Computed values

ScPt5Sb (space group P4/mmm, no. 123), at 3 GPa by SCAN+rVV10 -> calculated energy band gap 0.00 eV
CuPTe3 (space group P4_2/mnm, no. 136), -1.5% biaxial strain in the (001) plane by DFT-r2SCAN -> strain perpendicular to the (001) plane 1.556 %
RbLaO2 (space group R-3m, no. 166) by WC -> calculated energy band gap 3.38 eV
ZrPtS3Se (space group Pm, no. 6) by rev-vdW-DF2 -> mean atomic volume 21.2 Å³/atom
ordered Ta0.5Nb0.5As (space group Imm2, no. 44), +2.4% biaxial strain in the (001) plane by PET-OMat-S (machine-learned potential) -> minimum optical phonon frequency ω_min at the Γ point (imaginary modes negative) 127.7 cm^-1
Ca5S4Se (space group C2/m) by DFT (LDA) -> hole effective mass (harmonic mean over directions) 0.494 m0
Zr2CrMnCo2 (space group Cmcm, no. 63), -3% biaxial strain in the (100) plane by PBEsol+DMFT -> long-time d-shell moment in the paramagnet (maximum over sites) 0.880 μB, maximum equal-time d-shell moment 2.157 μB, ratio of the quasiparticle effective mass to the band mass 1.554
Li7TaO6 (space group R3, no. 146), +0.5% biaxial strain in the (10-10) plane by G0W0+BSE -> exciton binding energy (lowest direct state) 1.913 eV, lowest optically allowed excitonic transition energy 5.610 eV, refractive index n at 589 nm with electron-hole interaction 1.876
HAlSO5 (space group C2/c, no. 15) by MACE-MPA-0 (machine-learned potential) -> mean atomic volume 10.2 Å³/atom
In3Te (space group Imm2) by DFT-PBEsol -> mean atomic volume 28.0 Å³/atom
Cd4Sn3S7 (space group Imm2, no. 44) by DFT (LDA) -> E_f -0.54 eV per atom
Cs2NiH4 (space group I4/mmm, no. 139) by SevenNet-0 (machine-learned potential) -> mean atomic volume 20.5 Å³/atom
NiCuAl2 (space group Imm2, no. 44), +3% biaxial strain in the (001) plane, other dimensions held by AM05 -> DOS near EF (about ±0.2 eV) 0.404 states/eV per atom, Fermi-surface average of vF 6.428 10⁵ m/s
C4H12F4O2Te2Ge2 (space group P-1), at 4.5 GPa by r2SCAN+rVV10 -> mean atomic volume 9.8 Å³/atom
Ti5Ga3 (space group Cmmm) by rMS-RPBEl -> mean atomic volume 16.0 Å³/atom; vs lab value: Ti5Ga3 (P63/mcm): volume 16.55 Å³/atom (diffraction)
Ag8Al (space group I4/mmm) by DFT-r2SCAN -> E_f -0.01 eV per atom